{"compound": "tetragonal SrCu2O2", "space_group": "I41/amd", "method": "evGW0@r2SCAN", "computed Eg (direct) [eV]": 2.686, "observed": "band gap 3.3 eV"}
{"compound": "monoclinic CuNCO", "space_group": "Pm", "method": "evGW0@r2SCAN", "computed Eg (direct) [eV]": 2.274, "median ħω of optical transitions [eV]": 5.352}